Calculated properties

1. MoReS₄ in C2/m, no. 12: r²SCAN+D3(BJ) energy of formation -0.8 eV/atom
2. (10-10) V₄Au₂CN surface in P-3m1, no. 164, 7.6 Å film: DFT-PBEsol theoretical band gap 0.0 eV
3. (001) CuPtSb surface in Cmce, no. 64, 6.4 Å film: DFT-HSE06 (remark: doubtful: it includes the strain energy of another functional's geometry) surface energy 1.2 J/m2
4. Rb₂TcF₆ in P-3m1, no. 164, neutral rubidium monovacancy (V_Rb), 27-atom cell: HSE12s (remark: doubtful: the average over energy may be far from the value at the Fermi level itself, and can even change the other way) density of states within about 0.4 eV of the Fermi level 0.331 states/eV per atom
5. SnGeIn₄Se₈ in R3m, no. 160, neutral selenium monovacancy (V_Se) (next to 1 Ge, 2 In and 1 Sn), 28-atom cell: DFT (LDA) density of states within about 0.4 eV of the Fermi level 0.258 states/eV per atom
6. (100) Pb₄CdTe₅ surface in C2/m, no. 12, 11.6 Å film: r²SCAN-L electron affinity 3.9 eV
7. (010) MgNiSi surface in Pnma, no. 62, 9.9 Å film: DFT-PBEsol surface energy 1.6 J/m2
8. (10-10) In surface in P6₃/m, no. 176, 10.1 Å film: DFT-r2SCAN density of states within about 0.2 eV of the Fermi level 0.391 states/eV per atom
9. RbIrTe₂ in R-3m, no. 166: PET-OMAD-S (machine-learned potential) volume 29 Å³/atom
10. Rb₂NaMnF₆, (100) film, about 12 Å thick, with Cl for the outermost F: DFT-r2SCAN largest spin moment on one atom 3.579 μB
11. Li₃CeBiAs in C2/m, no. 12: DFT-r2SCAN net moment 0.2 μB/atom
12. LiAlSi2O6 in C2/c, (001) surface, 9.8 Å film: v2-sregTM electron affinity 2.9 eV
13. (010) Ti₅Ge surface in Cmmm, no. 65, 19.1 Å film: PET-OMAD-S (machine-learned potential) surface energy 2.0 J/m2
14. LaCdGa₃ in F222, no. 22: DFT-r2SCAN theoretical band gap 0.0 eV
15. (100) MgCoGe surface in P4/nmm, no. 129, 9.6 Å film: DFT-PBEsol work function 4.3 eV
16. Ba₂Mg₂Au₂SiGe₃ in C2, no. 5: MS2 (remark: doubtful: it includes the strain energy of another functional's geometry) energy of formation -0.5 eV/atom
17. Bi₂In₂Sb₂Te₉ in C2/m, no. 12, sheet, 1 layer: r²SCAN+D3(BJ) ionization energy 5.2 eV
18. anti-CdI2-type Ti2O in P-3m1, Pb substituting for Ti, 1 in 18: DFT-PBEsol substitution energy 3.4 eV
19. Sr₂Ag₄SbAs₃ in C222, no. 21, tin-on-arsenic substitution (Sn_As) (8-fold site), 1 in 9: DFT (LDA) density of states within about 0.4 eV of the Fermi level 0.264 states/eV per atom
20. (001) Ca₂W₂N₅ surface in C2/m, no. 12, 11.4 Å film: DFT-PBEsol work function 2.9 eV
21. chalcopyrite CdGeAs₂ in I-42d, no. 122, selenium-on-germanium substitution (Se_Ge), 12.5% Se: N12-SX theoretical widest gap near the Fermi level 0.305 eV, theoretical gap between filled and empty levels 0.305 eV; vs expt.: undoped CdGeAs2 (I-42d): band gap = 0.57 eV
22. (010) KTlCu₂Cl₄ surface in I222, no. 23, 7.4 Å film: DFT-PBEsol (remark: doubtful: the cells may differ in a second way, such as a distortion that only some of them made, so their differences needn't come from the stated change) surface energy 0.1 J/m2
23. (11-20) InBP₂ surface in R3m, no. 160, 9.1 Å film: DFT-PBEsol ionization energy 4.9 eV
24. K₂LaBiSe₄ in P2/m, no. 10: DFT-r2SCAN (remark: doubtful) mean electron mass 0.37 m_e